r2SCAN gives magnetite (Fe₃O₄) a volume of 10 Å³ per atom. Measurements on it find a volume of 10.60 Å³/atom (298 K, diffraction).
rev-vdW-DF2 predicts that trigonal ordered ZnS₀.₅Se₀.₂₅Te₀.₂₅ (P3m1, No. 156) (+1% uniaxial strain along [0001]) (remark: doubtful: the gap is so narrow that the bands may be crossed or inverted) has a computed band gap of 0.1 eV.
r2SCAN gives monoclinic Ag₄CO₆Si (Pm, No. 6) a volume of 13 Å³ per atom.
HSE06 predicts that Hg2Cd6S7Se (P3m1) (+2% biaxial strain in the (11-20) plane, other dimensions held) has a computed band gap of 1.2 eV.
vdW-DF-C09 predicts that tetragonal PtRu (P4/mmm, No. 123) has a volume of 14 Å³ per atom.
PBEsol predicts that tetragonal Ni₁₂PdSn₃ (P4/mmm, No. 123) has a volume of 12 Å³ per atom.
PET-MAD-S 1.6 (machine-learned potential) predicts that tetragonal ordered K₀.₇₅Rb₀.₂₅Cl₂F (I4/mmm, No. 139) has a volume of 25 Å³ per atom.
CAM-B3LYP gives Cu2HgGeS4 (C2) a computed band gap of 3.9 eV. In experiments on Cu2HgGeS4 (high-temperature orthorhombic, Pmn21), the band gap is 1.6 eV.
MACE-MPA-0+D3(BJ) (machine-learned potential) gives trigonal Bi₄Sb₂Se₃ (P3̄m1, No. 164) a volume of 30 Å³ per atom.
PBEsol gives tetragonal ordered Cd₀.₅Hg₀.₅Se (I4̄2d, No. 122) an elastic constant C44 of 22.05 GPa, a Poisson's ratio (Hill average) of 0.370, a longitudinal speed of sound in a polycrystal of 3.233 km/s, a transverse speed of sound in a polycrystal of 1.466 km/s and an elastic Debye temperature of 160.9 K.
HSE06 gives NiAg5In4 (C2/m) (-1.2% biaxial strain in the (001) plane) a volume of 21 Å³ per atom.
PBEsol gives orthorhombic NbPt₃Ti₂ (Amm2, No. 38) a density of 13.74 g/cm³, a mean distance to the nearest neighbour of 2.693 Å, a lattice constant a of 4.642 Å, a lattice constant b of 2.757 Å, a lattice constant c of 14.62 Å and a mean distance from the Pt site to its 12 nearest neighbours of 2.812 Å.
r2SCAN gives tetragonal Cd₂GeP₄Pb (I4̄, No. 82) a computed smallest direct gap of 0.452 eV.
AM05 predicts that monoclinic Al₂As₂In₃N₃ (Cm, No. 8) has a formation energy of -0.3 eV per atom.
r²SCAN+rVV10 gives triclinic C₄H₈N₂O₂Se (P1̄, No. 2) a computed smallest direct gap of 2.664 eV.
PBEsol gives cubic BiLi₃O₄ (I4̄3m, No. 217) (on the lattice of Li3NbO4) a median energy of the optical transitions of 6.872 eV.
LAK gives Ba3In4O9 (R32) (remark: doubtful: it includes the strain energy of another functional's geometry) a formation energy of -2.3 eV per atom.
vdW-DF-C09 gives rhombohedral AgBaCu₂ (R3̄m, No. 166) a density of states within about 0.2 eV of the Fermi level of 0.432 states/eV per atom and a mean Fermi velocity of 5.379 10⁵ m/s.
vdW-DF3-opt1 gives orthorhombic Bi₂MoO₆ (Aea2, No. 41) a computed smallest direct gap of 1.994 eV.
HSE06 predicts that monoclinic PbSe₂Sn₄Te₆Zn₃ (Pm, No. 6) has a computed smallest direct gap of 0.807 eV.
r2SCAN gives tetragonal Ag₃Ni₂ (I4/mmm, No. 139) a longitudinal speed of sound in a polycrystal of 4.130 km/s, a transverse speed of sound in a polycrystal of 1.819 km/s and an elastic Debye temperature of 250.3 K.
PBEsol gives orthorhombic Cu₃O₂PbSe₂ (Fmm2, No. 42) a formation energy of -0.4 eV per atom.
r²SCAN50+SOC gives monoclinic CdKLiS₂ (C2/m, No. 12) a computed smallest direct gap of 5.487 eV.
r2SCAN predicts that BeAg2SnSe4 (I-4) has a lattice constant a of 5.989 Å, a lattice constant c of 10.93 Å, a density of 5.585 g/cm³ and a mean distance to the nearest neighbour of 2.388 Å.